Relaxed structures from a DFT study of Pd on Si's site in HfSiO4 (I41/amd)

They can include metastable forms and reference structures, such as a clean host or a free molecule. Learned potentials proposed many of the starting structures, and made any amorphous part.

A periodic cell (Hf42O168PdSi41, charge +1, atomic moments summing to 0.9 μB), relaxed in r2SCAN:
252
Lattice="-13.1625 0 5.9708 -6.5812 -13.1625 0 3.2906 3.2906 14.927" pbc="T T T"
O -4.515 -8.212 0.324
Si -3.289 -4.936 0.745
O -6.588 -12.76 0.891
O -6.589 -10.258 0.878
O -9.829 -12.723 1.836
O -3.299 -6.154 1.824
O -3.281 -3.718 1.826
Pd -6.582 -11.497 2.238
Si -6.579 -4.903 2.246
Hf -3.288 -1.646 2.242
O -7.787 -8.273 2.64
O -5.378 -8.273 2.639
O -1.204 -1.6 2.646
O -5.358 -1.631 2.657
O -11.975 -11.516 3.314
O -7.796 -4.924 3.321
O -5.362 -4.92 3.318
O -7.831 -11.54 3.592
Si -6.583 -8.246 3.74
Hf -9.87 -4.939 3.733
Hf -3.29 -4.934 3.732
Si -6.578 -1.64 3.734
Hf -9.962 -11.518 3.755
O -9.86 -7.02 4.14
O -3.306 -7.017 4.136
O -9.866 -2.865 4.145
O -3.277 -2.853 4.141
O -9.883 -9.451 4.153
O -3.303 -0.422 4.154
O -13.17 -9.457 4.81
O -6.583 -9.443 4.847
O -13.165 -7.029 4.809
O -6.582 -7.01 4.796
O -6.581 -2.858 4.812
O -6.586 -0.425 4.814
O 0.001 -0.437 4.859
Hf -13.195 -11.523 5.237
Si -9.874 -8.229 5.228
Hf -13.162 -4.973 5.217
Hf -6.583 -4.932 5.222
Si -9.872 -1.647 5.221
Si -3.29 -1.644 5.23
Hf -6.582 -11.521 5.372
O -17.677 -11.518 5.596
O -11.113 -11.516 5.645
O -11.092 -4.945 5.637
O -8.658 -4.937 5.636
O -4.508 -4.929 5.63
O -2.075 -4.932 5.629
O -15.25 -11.518 5.655
O -8.674 -11.513 5.696
O -15.247 -8.244 6.308
O -11.093 -8.227 6.304
O -8.658 -8.229 6.309
O -4.509 -8.231 6.303
O -11.092 -1.659 6.298
O -8.662 -1.633 6.309
O -4.509 -1.646 6.304
O -2.075 -1.641 6.311
Si -16.488 -11.519 6.709
Si -9.908 -11.514 6.743
Hf -13.165 -8.239 6.717
Hf -6.585 -8.214 6.723
Si -9.875 -4.937 6.716
Si -3.291 -4.93 6.709
Hf -13.158 -1.734 6.702
Hf -6.581 -1.65 6.718
O -13.161 -10.306 7.133
O -13.167 -6.174 7.129
O -6.584 -6.149 7.121
O -13.161 -3.75 7.139
O -6.587 -3.718 7.125
O -6.579 0.426 7.134
O -6.581 -10.297 7.179
O 0.002 0.427 7.181
O -16.514 -10.313 7.807
O -9.896 -10.296 7.814
O -9.874 -6.151 7.798
O -3.291 -6.148 7.782
O -9.881 -3.717 7.794
O -3.291 -3.716 7.791
O -9.925 0.438 7.807
O -3.315 0.43 7.813
Si -13.14 -11.522 8.21
Hf -16.455 -8.225 8.207
Hf -9.876 -8.221 8.215
Hf -3.29 -8.223 8.192
Si -13.163 -4.969 8.217
Si -6.585 -4.934 8.205
Hf -9.87 -1.648 8.211
Hf -3.291 -1.642 8.213
Si 0.005 1.647 8.258
O -14.385 -8.242 8.624
O -11.951 -8.231 8.623
O -7.8 -8.221 8.623
O -5.366 -8.221 8.62
O -11.957 -1.599 8.614
O -7.801 -1.638 8.624
O -5.368 -1.645 8.621
O -1.213 -1.648 8.625
O -14.358 -11.519 9.285
O -11.936 -11.517 9.298
O -14.382 -4.953 9.288
O -11.946 -4.952 9.29
O -7.801 -4.933 9.284
O -5.368 -4.934 9.28
O -1.218 1.646 9.316
O 1.231 1.646 9.311
O -18.497 -11.541 9.564
Hf -16.367 -11.52 9.727
Hf -9.867 -11.511 9.716
Si -13.167 -8.233 9.703
Si -6.583 -8.224 9.701
Hf -9.872 -4.935 9.702
Hf -3.291 -4.922 9.682
Si -13.161 -1.627 9.716
Si -6.582 -1.641 9.702
Si 0.003 -1.645 9.705
O -16.445 -9.451 10.12
O -9.869 -9.438 10.123
O -9.873 -7.006 10.117
O -3.292 -6.999 10.086
O -9.884 -2.855 10.11
O -3.291 -2.85 10.108
O -9.856 -0.424 10.124
O -3.286 -0.42 10.119
O -13.162 -9.449 10.784
O -6.585 -9.441 10.782
O -13.167 -7.015 10.78
O -6.587 -7.007 10.779
O -13.161 -2.866 10.768
O -6.584 -2.857 10.781
O -6.578 -0.424 10.781
O 0.004 -0.429 10.786
Si -3.297 -8.223 11.143
Si -16.456 -8.228 11.193
Si -9.875 -8.22 11.198
Hf -13.161 -4.941 11.192
Hf -6.584 -4.931 11.187
Si -9.869 -1.646 11.2
Si -3.288 -1.637 11.193
Hf -6.55 1.645 11.207
Hf 0.007 1.644 11.21
O -15.21 -11.522 11.612
O -11.088 -4.933 11.606
O -8.656 -4.931 11.603
O -4.509 -4.901 11.586
O -2.072 -4.902 11.586
O 2.082 1.615 11.604
O -4.493 1.654 11.616
O -2.065 1.654 11.619
O -17.651 -11.521 11.666
O -4.514 -8.224 12.222
O -15.238 -8.224 12.27
O -11.09 -8.222 12.277
O -8.659 -8.22 12.28
O -11.084 -1.645 12.281
O -8.651 -1.649 12.277
O -4.503 -1.634 12.274
O -2.072 -1.637 12.275
Hf -13.162 -8.226 12.687
Hf -6.596 -8.223 12.68
Si -9.87 -4.934 12.684
Si -3.29 -4.894 12.657
Hf -13.16 -1.659 12.697
Hf -6.579 -1.646 12.688
Hf 0.003 -1.648 12.686
Si -9.832 1.64 12.709
Si -3.277 1.661 12.695
O -13.15 -10.302 13.103
O -6.572 -10.301 13.101
O -13.161 -6.153 13.094
O -6.578 -6.149 13.093
O -13.161 -3.723 13.093
O -6.581 -3.717 13.098
O -6.567 0.429 13.102
O 0.004 0.428 13.105
O -3.291 -6.132 13.699
O -16.42 -10.302 13.774
O -9.863 -10.288 13.774
O -9.869 -6.15 13.765
O -9.866 -3.722 13.767
O -3.289 -3.692 13.759
O -9.838 0.423 13.783
O -3.28 0.444 13.772
Hf -3.299 -8.225 14.031
Hf -9.876 -8.218 14.183
Si -13.16 -4.938 14.175
Si -6.579 -4.935 14.174
Hf -9.865 -1.654 14.185
Hf -3.287 -1.61 14.172
Si -6.567 1.645 14.183
Si 0.007 1.646 14.182
O -14.38 -8.225 14.586
O -11.947 -8.224 14.592
O -7.801 -8.223 14.608
O -5.371 -8.226 14.551
O -11.942 -1.651 14.597
O -7.789 -1.652 14.594
O -5.355 -1.642 14.595
O -1.216 -1.639 14.594
O -5.357 -4.921 15.25
O -14.378 -4.934 15.25
O -11.945 -4.935 15.255
O -7.788 -4.949 15.264
O -7.782 1.641 15.262
O -5.353 1.646 15.263
O 1.228 1.631 15.258
O -1.204 1.66 15.268
Hf -3.292 -4.839 15.645
Si -13.166 -8.227 15.668
Si -6.564 -8.227 15.663
Hf -9.871 -4.937 15.667
Si -6.573 -1.648 15.673
Hf -9.855 1.633 15.675
Hf -3.284 1.66 15.678
O -16.454 -9.451 16.063
O -9.884 -9.438 16.09
O -9.885 -7.006 16.087
O -9.865 -2.873 16.085
O -3.289 -2.83 16.093
O -9.867 -0.442 16.088
O -3.285 -0.407 16.088
O -13.164 -9.444 16.748
O -13.166 -7.01 16.747
O -6.532 -7.023 16.764
O -13.16 -2.861 16.755
O -6.569 -2.867 16.752
O -6.576 -0.435 16.756
Si -9.901 -8.222 17.162
Hf -13.16 -4.934 17.158
Hf -6.582 -4.936 17.165
Si -9.868 -1.659 17.166
Hf -6.569 1.641 17.163
O -8.652 -4.953 17.58
O -11.087 -4.942 17.574
O -8.646 1.614 17.567
O -4.501 1.65 17.581
O -15.241 -8.226 18.192
O -11.084 -1.659 18.247
O -8.652 -1.664 18.246
O -11.106 -8.226 18.252
Hf -13.167 -8.227 18.648
Si -9.862 1.605 18.643
Si -9.873 -4.953 18.654
O -13.171 -6.153 19.064
O -13.159 -3.719 19.07
O -6.585 2.86 19.067
O -9.863 0.4 19.739
O -9.865 2.842 19.687
Si -13.166 -4.937 20.145
O -11.942 -1.652 20.566

A periodic cell (Hf16O64PdSi15, charge -4), relaxed in r2SCAN with forces of up to 0.16 eV/Å left:
96
Lattice="6.5812 -6.5812 5.9708 6.5812 6.5812 5.9708 -6.5812 -6.5812 5.9708" pbc="T T T"
O -1.194 -1.663 2.674
O 1.266 -1.696 2.677
Si 0.034 -1.685 3.726
Hf 3.282 1.605 3.805
O 3.295 -0.484 4.121
O 3.37 -2.911 4.221
O 0.009 -2.92 4.793
O 0.06 -0.517 4.851
Hf 0 -4.993 5.227
Si 3.314 -1.651 5.243
O 4.395 -5.258 5.551
O -4.457 -4.973 5.608
O -2.058 -4.976 5.661
O 2.046 -4.957 5.673
O 4.544 1.615 5.677
O 2.11 1.566 5.764
O 2.082 -1.695 6.299
O 4.478 -1.419 6.321
O 5.671 -3.545 6.599
Si -3.295 -4.964 6.739
Si 3.305 -4.995 6.724
Hf 6.594 -1.785 6.708
Hf 0.022 -1.677 6.716
Hf 6.611 5.008 6.673
Si 3.344 1.609 6.774
O 6.614 -6.27 6.959
O 0.004 -6.185 7.134
O 0.009 -3.758 7.132
O 6.588 0.402 7.119
O 6.601 2.831 7.153
O -3.274 -6.197 7.791
O 3.298 -6.195 7.816
O 3.289 -3.75 7.775
O -3.202 -3.74 7.796
O 3.352 2.85 7.821
O 3.33 0.411 7.868
Pd 6.887 -4.119 8.003
Hf -3.262 -8.248 8.229
Hf 3.34 -8.241 8.211
Si 0.028 -4.97 8.226
Hf 3.331 -1.676 8.204
Si 6.592 1.602 8.204
O -1.174 -8.267 8.639
O 1.269 -8.182 8.557
O -1.197 -1.726 8.594
O 1.249 -1.716 8.603
O 5.354 -1.599 8.658
O 7.865 -1.477 8.669
O -1.189 -4.974 9.292
O 1.245 -4.969 9.288
O 5.381 1.599 9.304
O 7.803 1.594 9.304
O 5.319 -5.09 9.508
O 7.949 -4.949 9.517
Si 0.089 -8.232 9.676
Hf 3.421 -4.97 9.745
Si 0.021 -1.715 9.67
Si 6.616 -1.71 9.675
Hf 3.277 1.61 9.729
Hf 9.891 1.583 9.726
O 3.326 -9.472 10.127
O 3.283 -7.053 10.137
O 3.335 -2.885 10.12
O 9.912 -2.9 10.131
O 3.303 -0.465 10.142
O 9.89 -0.498 10.084
O 0.287 -9.457 10.676
O 0.042 -7.012 10.734
O 0.001 -0.477 10.675
O 0.027 -2.92 10.753
O 6.611 -2.87 10.818
O 6.582 -0.48 10.795
Hf 6.595 -4.994 11.094
Si 3.311 -8.262 11.206
Hf 0.034 -4.978 11.209
Si 3.324 -1.684 11.205
Si 9.906 -1.68 11.19
Hf -0.045 -11.545 11.354
O 2.087 -4.96 11.65
O 4.525 -4.914 11.74
O 2.129 -8.245 12.31
O 4.542 -8.249 12.26
O 2.116 -1.703 12.278
O 4.532 -1.683 12.293
O 8.686 -1.666 12.254
O 11.103 -1.689 12.276
Si 3.283 -4.944 12.741
Hf 6.616 -1.693 12.676
O 6.571 -6.209 13.137
O 6.626 -3.73 13.133
O 3.307 -6.175 13.797
O 3.252 -3.732 13.822
Hf 3.299 -8.266 14.183
Si 6.6 -4.965 14.191
O 7.848 -4.994 15.22
O 5.361 -4.918 15.245

A periodic cell (Hf16O64PdSi15, charge -4), relaxed in r2SCAN with forces of up to 0.22 eV/Å left:
96
Lattice="6.5812 -6.5812 5.9708 6.5812 6.5812 5.9708 -6.5812 -6.5812 5.9708" pbc="T T T"
O 1.24 -1.658 2.676
O -1.217 -1.643 2.659
Si 0.004 -1.678 3.722
Hf 3.249 1.634 3.791
O 3.328 -0.461 4.123
O 3.318 -2.885 4.187
O -0.01 -2.925 4.777
O -0.019 -0.533 4.868
Hf -0.023 -5.005 5.207
Si 3.293 -1.638 5.226
O 4.386 -5.115 5.548
O -2.085 -4.978 5.634
O -4.485 -4.913 5.611
O 2.022 -4.955 5.658
O 4.516 1.653 5.661
O 2.082 1.673 5.775
O 2.059 -1.659 6.28
O 4.469 -1.487 6.308
Si 3.272 -4.965 6.715
Si -3.307 -4.939 6.729
O 5.848 -3.559 6.715
Hf -0.004 -1.674 6.709
Hf 6.58 -1.738 6.693
Hf 6.587 5.049 6.673
Si 3.325 1.65 6.767
O 6.574 -6.219 6.941
O -0.017 -6.174 7.117
O -0.02 -3.75 7.12
O 6.537 0.436 7.095
O 6.583 2.863 7.147
O -3.293 -6.175 7.774
O 3.283 -6.175 7.79
O -3.145 -3.717 7.781
O 3.278 -3.72 7.756
O 3.315 0.427 7.836
O 3.353 2.872 7.835
Pd 7.066 -4.064 8.145
Hf -3.287 -8.219 8.218
Hf 3.314 -8.218 8.203
Si 0.004 -4.962 8.213
Hf 3.315 -1.658 8.193
Si 6.567 1.628 8.19
O -1.204 -8.226 8.615
O 1.246 -8.172 8.561
O -1.22 -1.698 8.591
O 1.227 -1.703 8.589
O 5.338 -1.602 8.644
O 7.849 -1.366 8.647
O -1.204 -4.983 9.291
O 1.226 -4.949 9.269
O 5.359 1.609 9.292
O 7.781 1.606 9.286
O 5.288 -5.065 9.498
O 7.933 -5.213 9.559
Si 6.618 -1.741 9.645
Si 0.048 -8.209 9.659
Hf 3.401 -4.949 9.738
Si 0.003 -1.695 9.66
Hf 3.261 1.632 9.717
Hf 9.865 1.614 9.71
O 3.309 -9.451 10.12
O 3.262 -7.034 10.125
O 3.304 -2.862 10.11
O 9.846 -2.864 10.107
O 9.895 -0.457 10.098
O 3.272 -0.442 10.127
O 0.172 -9.445 10.656
O 0.029 -7.002 10.738
O 0.003 -2.898 10.742
O -0.009 -0.455 10.665
O 6.617 -2.874 10.826
O 6.559 -0.495 10.778
Hf 6.565 -5.008 11.087
Si 3.293 -8.241 11.196
Hf 0.007 -4.95 11.192
Si 3.295 -1.661 11.194
Si 9.879 -1.654 11.184
Hf -0.065 -11.53 11.329
O 2.056 -4.943 11.643
O 4.494 -4.908 11.728
O 2.101 -8.241 12.288
O 4.512 -8.227 12.261
O 2.087 -1.671 12.269
O 4.504 -1.67 12.277
O 11.086 -1.676 12.26
O 8.669 -1.646 12.258
Si 3.254 -4.927 12.73
Hf 6.59 -1.684 12.659
O 6.56 -6.191 13.123
O 6.579 -3.708 13.144
O 3.285 -6.157 13.786
O 3.231 -3.713 13.809
Hf 3.272 -8.245 14.172
Si 6.579 -4.952 14.183
O 7.828 -4.973 15.214
O 5.342 -4.932 15.241

A periodic cell (Hf16O64PdSi15, charge -4), relaxed in r2SCAN with forces of up to 0.20 eV/Å left:
96
Lattice="6.5812 -6.5812 5.9708 6.5812 6.5812 5.9708 -6.5812 -6.5812 5.9708" pbc="T T T"
O -1.235 -1.659 2.687
O 1.219 -1.638 2.651
Si 0.01 -1.663 3.728
Hf 3.181 1.655 3.778
O 3.264 -2.85 4.154
O 3.318 -0.434 4.154
O 0 -2.917 4.778
O 0.154 -0.554 4.9
Hf 0.017 -4.968 5.221
Si 3.285 -1.639 5.228
O -4.44 -4.959 5.584
O 2.084 -4.97 5.619
O 4.479 -4.873 5.614
O -2.049 -4.938 5.657
O 4.529 1.654 5.675
O 2.086 1.653 5.75
O 4.493 -1.667 6.306
O 2.087 -1.626 6.314
Hf 6.577 -1.673 6.648
Si -3.288 -4.928 6.723
Si 3.299 -4.908 6.735
Hf 0.012 -1.65 6.708
Hf 6.574 5.061 6.675
Si 3.323 1.656 6.756
O 6.63 -6.211 6.925
O 6.854 -3.568 6.859
O 0.007 -6.153 7.118
O 0.013 -3.733 7.122
O 6.613 0.454 7.109
O 6.576 2.88 7.142
O -3.297 -6.151 7.781
O 3.26 -6.162 7.764
O -3.299 -3.691 7.766
O 3.026 -3.678 7.753
O 3.316 0.43 7.82
O 3.331 2.879 7.829
Hf -3.315 -8.195 8.206
Hf 3.288 -8.198 8.216
Si 0.001 -4.945 8.219
Hf 3.295 -1.658 8.21
Si 6.584 1.655 8.194
Pd 5.764 -4.34 8.362
O -1.246 -8.162 8.579
O 1.203 -8.189 8.58
O -1.241 -1.696 8.581
O 1.205 -1.655 8.593
O 7.803 -1.632 8.634
O 5.334 -1.45 8.637
O 1.201 -4.974 9.304
O -1.228 -4.929 9.269
O 5.371 1.628 9.288
O 7.796 1.629 9.287
O 7.878 -5.003 9.471
Si -0.023 -8.186 9.645
O 5.199 -5.657 9.683
Hf 3.38 -4.928 9.711
Si -0.022 -1.675 9.655
Si 6.56 -1.679 9.677
Hf 3.285 1.644 9.706
Hf 9.888 1.658 9.713
O 3.279 -9.452 10.134
O 3.133 -7.041 10.099
O 3.28 -2.827 10.092
O 9.868 -2.841 10.114
O 3.264 -0.416 10.124
O 9.882 -0.421 10.111
O -0.049 -9.426 10.642
O -0.024 -6.992 10.747
O -0.008 -2.874 10.739
O -0.03 -0.434 10.658
O 6.577 -2.835 10.822
O 6.595 -0.446 10.777
Hf 6.585 -5.002 11.04
Si 3.269 -8.216 11.185
Hf 0.002 -4.919 11.186
Si 3.282 -1.636 11.187
Si 9.869 -1.634 11.191
Hf 0.034 -11.525 11.309
O 2.055 -4.902 11.635
O 4.499 -4.756 11.722
O 4.513 -8.199 12.228
O 2.091 -8.17 12.286
O 2.076 -1.659 12.262
O 4.495 -1.631 12.258
O 8.657 -1.642 12.265
O 11.074 -1.638 12.27
Si 3.261 -4.882 12.716
Hf 6.578 -1.671 12.665
O 6.557 -6.172 13.121
O 6.597 -3.679 13.157
O 3.276 -6.131 13.766
O 3.217 -3.687 13.819
Hf 3.264 -8.218 14.166
Si 6.575 -4.933 14.177
O 5.332 -4.936 15.224
O 7.813 -4.949 15.237

A periodic cell (Hf16O64PdSi15, charge +2), relaxed in HSE06 with forces of up to 0.10 eV/Å left:
96
Lattice="6.5812 -6.5812 5.9708 6.5812 6.5812 5.9708 -6.5812 -6.5812 5.9708" pbc="T T T"
O -1.207 -1.604 2.641
O 1.192 -1.604 2.64
Si -0.007 -1.628 3.738
Hf 3.402 1.646 3.73
O 3.281 -2.851 4.138
O 3.294 -0.421 4.148
O -0.007 -2.851 4.797
O -0.006 -0.418 4.821
Hf -0.006 -4.936 5.222
Si 3.288 -1.641 5.22
O -4.526 -4.938 5.621
O -2.092 -4.936 5.644
O 2.078 -4.935 5.644
O 4.514 -4.934 5.625
O 2.082 1.645 5.65
O 4.516 1.645 5.64
O 2.079 -1.648 6.303
O 4.508 -1.635 6.292
Si -3.314 -4.936 6.703
Si 3.3 -4.936 6.704
Hf -0.006 -1.663 6.708
Hf 6.573 -1.525 6.71
Si 3.305 1.645 6.723
Hf 6.573 4.819 6.71
O 6.573 -6.19 6.934
O 6.586 -3.677 6.931
O -0.007 -6.147 7.115
O -0.007 -3.724 7.115
O 6.574 0.458 7.139
O 6.574 2.835 7.14
O -3.339 -6.136 7.801
O 3.322 -6.137 7.8
O -3.34 -3.736 7.8
O 3.327 -3.736 7.802
O 3.301 0.432 7.793
O 3.301 2.858 7.794
Hf -3.297 -8.227 8.206
Hf 3.282 -8.227 8.203
Si -0.007 -4.936 8.174
Pd 6.572 -4.93 8.206
Hf 3.282 -1.645 8.206
Si 6.574 1.647 8.238
O -1.22 -8.209 8.618
O 1.205 -8.209 8.618
O -1.22 -1.662 8.618
O 1.206 -1.662 8.619
O 5.375 -1.688 8.61
O 7.775 -1.684 8.611
O -1.197 -4.936 9.271
O 1.181 -4.935 9.272
O 5.364 1.646 9.298
O 7.785 1.646 9.296
O 5.317 -4.95 9.479
O 7.829 -4.938 9.479
Si -0.007 -8.205 9.689
Hf 3.164 -4.935 9.7
Si -0.007 -1.666 9.689
Si 6.575 -1.662 9.707
Hf 3.3 1.645 9.704
Hf 9.848 1.645 9.707
O 3.285 -9.432 10.109
O 3.272 -7.003 10.118
O 3.274 -2.869 10.119
O 9.876 -2.869 10.118
O 3.287 -0.441 10.109
O 9.864 -0.439 10.11
O -0.006 -9.428 10.762
O -0.007 -6.993 10.771
O -0.007 -2.877 10.772
O 6.572 -2.875 10.787
O -0.007 -0.443 10.763
O 6.573 -0.44 10.767
Hf -0.007 -11.517 11.041
Si 3.279 -8.222 11.191
Hf -0.009 -4.934 11.19
Si 3.279 -1.65 11.192
Si 9.869 -1.65 11.191
Hf 6.574 -4.936 11.34
O 2.05 -4.936 11.611
O 4.484 -4.937 11.619
O 2.06 -8.214 12.265
O 4.489 -8.228 12.273
O 2.06 -1.656 12.265
O 11.089 -1.656 12.264
O 4.489 -1.643 12.274
O 8.658 -1.645 12.272
Si 3.262 -4.936 12.694
Hf 6.575 -1.628 12.676
O 6.574 -6.153 13.12
O 6.573 -3.718 13.12
O 3.266 -6.148 13.764
O 3.267 -3.724 13.764
Hf 3.285 -8.225 14.179
Si 6.574 -4.935 14.177
O 5.356 -4.935 15.233
O 7.792 -4.935 15.232

A periodic cell (Hf16O64PdSi15, charge +1, net moment 1 μB), relaxed in HSE06 with forces of up to 0.21 eV/Å left:
96
Lattice="6.5812 -6.5812 5.9708 6.5812 6.5812 5.9708 -6.5812 -6.5812 5.9708" pbc="T T T"
O -1.2 -1.596 2.646
O 1.2 -1.594 2.645
Si 0 -1.625 3.74
Hf 3.368 1.643 3.754
O 3.286 -2.849 4.142
O 3.303 -0.425 4.155
O 0 -2.858 4.792
O 0 -0.44 4.848
Hf 0.001 -4.937 5.225
Si 3.295 -1.643 5.224
O -4.502 -4.936 5.61
O 4.501 -4.937 5.607
O 4.525 1.645 5.65
O -2.08 -4.936 5.657
O 2.08 -4.936 5.657
O 2.099 1.645 5.695
O 2.089 -1.653 6.307
O 4.513 -1.634 6.294
Si -3.311 -4.938 6.712
Si 3.312 -4.938 6.711
Hf 0.001 -1.663 6.708
Hf 6.581 -1.564 6.693
Si 3.323 1.645 6.744
Hf 6.581 4.867 6.7
O 6.575 -6.164 6.886
O 6.574 -3.689 6.871
O 0 -6.146 7.119
O 0 -3.728 7.119
O 6.582 0.45 7.144
O 6.582 2.849 7.146
O -3.336 -6.138 7.805
O 3.337 -6.138 7.805
O -3.345 -3.738 7.807
O 3.346 -3.738 7.806
O 3.328 0.429 7.81
O 3.328 2.86 7.811
Hf -3.294 -8.223 8.211
Hf 3.295 -8.223 8.209
Si 0.002 -4.937 8.187
Pd 6.588 -4.913 8.211
Hf 3.295 -1.65 8.209
Si 6.582 1.649 8.233
O -1.215 -8.189 8.608
O 1.215 -8.189 8.608
O -1.215 -1.68 8.612
O 1.216 -1.68 8.612
O 5.381 -1.694 8.613
O 7.781 -1.697 8.612
O -1.198 -4.935 9.275
O 1.201 -4.935 9.275
O 5.373 1.645 9.302
O 7.79 1.645 9.302
O 5.346 -4.963 9.54
O 7.822 -4.965 9.543
Si 0 -8.193 9.675
Hf 3.218 -4.938 9.722
Si 0 -1.674 9.68
Si 6.581 -1.667 9.707
Hf 3.307 1.644 9.714
Hf 9.856 1.644 9.715
O 3.295 -9.43 10.114
O 3.279 -7.007 10.126
O 3.281 -2.868 10.125
O 9.882 -2.869 10.125
O 3.296 -0.443 10.114
O 9.866 -0.443 10.114
O 0.001 -9.418 10.721
O 0.001 -0.452 10.731
O 0 -6.991 10.77
O 0.001 -2.877 10.773
O 6.582 -2.862 10.805
O 6.582 -0.437 10.763
Hf -0.001 -11.516 11.065
Si 3.287 -8.224 11.196
Hf 0.001 -4.932 11.195
Si 3.287 -1.65 11.196
Si 9.876 -1.65 11.195
Hf 6.582 -4.94 11.326
O 2.058 -4.936 11.619
O 4.483 -4.936 11.663
O 2.069 -8.216 12.265
O 4.493 -8.235 12.279
O 2.07 -1.656 12.267
O 11.093 -1.656 12.266
O 4.495 -1.643 12.276
O 8.668 -1.644 12.276
Si 3.26 -4.937 12.713
Hf 6.582 -1.63 12.675
O 6.581 -6.159 13.131
O 6.581 -3.714 13.13
O 3.255 -6.152 13.78
O 3.255 -3.722 13.781
Hf 3.287 -8.231 14.182
Si 6.582 -4.936 14.181
O 5.359 -4.937 15.231
O 7.804 -4.936 15.231

A periodic cell (Hf16O64PdSi15, charge -1, net moment 1 μB), relaxed in HSE06 with forces of up to 0.15 eV/Å left:
96
Lattice="6.5812 -6.5812 5.9708 6.5812 6.5812 5.9708 -6.5812 -6.5812 5.9708" pbc="T T T"
O 1.194 -1.6 2.64
O -1.229 -1.605 2.679
Si 0 -1.631 3.735
Hf 3.195 1.653 3.732
O 3.284 -2.841 4.139
O 3.271 -0.425 4.158
O -0.001 -2.877 4.782
O 0.087 -0.491 4.881
Hf -0.005 -4.938 5.219
Si 3.296 -1.642 5.223
O -4.452 -5.031 5.559
O 4.498 -4.89 5.625
O 4.494 1.653 5.64
O -2.066 -4.942 5.659
O 2.079 -4.92 5.662
O 2.077 1.631 5.702
O 2.106 -1.694 6.325
O 4.518 -1.64 6.284
Hf 6.612 -1.613 6.629
Si 3.307 -4.952 6.723
Si -3.313 -4.943 6.706
Hf 0.01 -1.662 6.71
Si 3.304 1.637 6.735
Hf 6.568 5.024 6.707
O 6.933 -3.605 6.785
O 6.498 -6.115 6.941
O -0.009 -6.145 7.112
O -0.007 -3.73 7.119
O 6.564 0.457 7.138
O 6.564 2.891 7.145
O 3.274 -6.172 7.78
O -3.343 -6.137 7.801
O 3.408 -3.763 7.829
O -3.338 -3.713 7.761
O 3.33 0.413 7.798
O 3.307 2.85 7.809
Hf -3.318 -8.206 8.204
Hf 3.283 -8.23 8.209
Si -0.035 -4.94 8.202
Pd 6.239 -4.599 8.204
Hf 3.305 -1.666 8.206
Si 6.578 1.673 8.209
O 1.199 -8.183 8.572
O -1.239 -8.147 8.58
O 5.401 -1.772 8.581
O -1.212 -1.669 8.602
O 1.226 -1.692 8.613
O 7.811 -1.636 8.631
O -1.253 -4.925 9.266
O 1.181 -4.927 9.274
O 5.368 1.646 9.291
O 7.784 1.647 9.299
O 7.753 -4.861 9.47
Si -0.018 -8.167 9.637
O 5.244 -5.294 9.626
Si 0.001 -1.666 9.676
Si 6.59 -1.669 9.688
Hf 3.301 1.628 9.701
Hf 9.866 1.657 9.718
Hf 3.251 -4.972 9.784
O 3.281 -9.458 10.129
O 3.212 -7.044 10.111
O 3.278 -2.88 10.127
O 9.885 -2.85 10.104
O 3.334 -0.467 10.085
O 9.885 -0.426 10.135
O -0.039 -9.401 10.644
O -0.001 -6.976 10.744
O 0.007 -0.438 10.709
O 6.558 -0.44 10.749
O -0.015 -2.856 10.771
O 6.528 -2.86 10.785
Hf 0.035 -11.503 11.151
Si 3.293 -8.236 11.191
Hf 6.56 -4.977 11.233
Hf -0.039 -4.903 11.192
Si 3.281 -1.657 11.187
Si 9.871 -1.651 11.191
O 2.033 -4.943 11.638
O 4.458 -4.905 11.738
O 8.646 -1.665 12.247
O 2.101 -8.154 12.27
O 4.515 -8.224 12.253
O 11.07 -1.665 12.278
O 2.063 -1.632 12.252
O 4.479 -1.645 12.272
Si 3.224 -4.925 12.744
Hf 6.562 -1.647 12.662
O 6.579 -6.166 13.13
O 6.57 -3.707 13.121
O 3.241 -6.143 13.809
O 3.204 -3.703 13.801
Hf 3.286 -8.226 14.172
Si 6.57 -4.931 14.176
O 5.346 -4.931 15.232
O 7.804 -4.94 15.222
